Computed values

LDA gives Cd4Te3Se (P-43m) (shear strain of +5.4% between the [001] and [110] directions) a CBM effective mass of 0.04 m_e. LDA gives HfSnSe4 (P4/mmm) (at 1 GPa) a near-Fermi-level density of states (DOS, window half-width ≈ 0.2 eV) of 0.600 states/eV per atom. LDA gives Ni2Ge (P63/mmc) an average volume per atom of 11 A^3/atom. GGA-PBEsol predicts that Mn3AsC (Pm-3m) (remark: not the ground state; doubtful: it includes the strain energy of another functional's geometry) has a ΔEf of 0.0 eV atom⁻¹. MACE-MPA-0 (machine-learned potential) predicts that Na2MnF6 (Fm-3m) has a Hill shear modulus of 5.92 GPa, a Young's modulus (Voigt–Reuss–Hill average) of 16.35 GPa, a stiffness matrix element C11 of 29.32 GPa, a stiffness matrix element C12 of 19.60 GPa, a stiffness matrix element C44 of 6.76 GPa and an isotropic Poisson ratio (VRH) of 0.381. r²SCAN gives Pd5IrGeSi2 (Amm2) (+3% biaxial strain in the (010) plane) a near-Fermi-level density of states (DOS, window half-width ≈ 0.2 eV) of 0.323 states/eV per atom, an energy difference ΔE with respect to the unstrained lattice of 11.99 meV atom⁻¹ and a mean biaxial stress (tension positive) of 4.650 GPa. GGA-PBE gives HfZr2TiO8 (P-42m) (under biaxial strain of -0.75% in the (001) plane) a lattice parameter a of 5.063 Å, a c-axis lattice parameter of 5.120 Å, a density of 6.793 g/cm^3, an avg. NN distance rNN of 2.005 Å, a shortest Ti–neighbor distance in the first coordination shell of 1.868 Å and a longest center-to-vertex distance in the Ti coordination polyhedron of 1.868 Å. PBE+D3 gives GeSi2O6 (C2) a theoretical minimum direct band gap of 4.910 eV. EAM (force field) gives NiCuAl (Cm) (uniaxial strain ε = -2.4% along [001]) (remark: doubtful: it relaxed to a cell whose proportions differ from the given one's by over 8%) an average volume per atom of 13 A^3/atom. GGA-PBEsol gives Hf2NbTi2C5 (Imm2) (under biaxial strain of -1% in the (001) plane) a near-Fermi-level density of states (DOS, window half-width ≈ 0.2 eV) of 0.219 states/eV per atom, an energy difference ΔE with respect to the unstrained lattice of 4.346 meV atom⁻¹ and a mean biaxial stress (tension positive) of -6.264 GPa. GGA-PBE gives PdPt3SiGe3 (Pm) (on the lattice of PdNi3SiGe3) a near-Fermi-level density of states (DOS, window half-width ≈ 0.2 eV) of 0.205 states/eV per atom. r2SCAN+rVV10 gives EuPbSeTe (R3m) a largest local spin magnetic moment μ_spin of 6.555 μB. GGA-PBE gives RuNi3Si8 (C2/m) a near-Fermi-level density of states (DOS, window half-width ≈ 0.4 eV) of 0.230 states/eV per atom. MACE-MPA-0 (machine-learned potential) predicts that TiSi3O8 (P-4) has an average volume per atom of 17 A^3/atom. GGA-PBEsol gives Cs2Pb2Cl3Br3 (P-4m2) a ΔEf of -1.5 eV atom⁻¹. LDA predicts that MgZn2O3 (P3m1) has a theoretical minimum direct band gap of 1.249 eV. When MgZn2O3 (alloy, P63mc) is measured, the band gap is 3.99 eV (film, optical transmission). PET-OMat-S (machine-learned potential) gives Pb5S2Se2Te (R-3m) a stiffness matrix element C44 of 36.77 GPa. PET-OMAD-S (machine-learned potential) predicts that NaLiTe2 (P63/mmc) has an average volume per atom of 27 A^3/atom. SevenNet-0 (machine-learned potential) predicts that Sn3STe2 (P-3m1) (-1% uniaxial strain along [0001]) has an average volume per atom of 30 A^3/atom. GGA-PBEsol predicts that Ca6As2Cl3Br3 (P-4m2) has a density of 3.170 g/cm^3, an avg. NN distance rNN of 2.851 Å, a lattice parameter a of 5.780 Å and a c-axis lattice parameter of 11.54 Å. RPBE predicts that Zr2VCo3Si3 (Amm2) (in the Zr2VRu3Si3 lattice) has a theoretical bandgap of 0.0 eV. GGA-PBEsol gives TaGe2 (I4/mmm) (uniaxial strain ε = +1% along [100]) a softest optical mode frequency at q = 0 (negative if unstable) of 166.2 cm⁻¹. PBEsol+D3 predicts that cubic CsGeBr3 (Pm-3m) (remark: doubtful: the gap is so narrow that the bands may be inverted) has an orientationally averaged effective hole mass (harmonic average) of 0.025 m_e. GGA-PBE predicts that ZnSnO3 (C2/m) has a bulk modulus B0 of 119 GPa.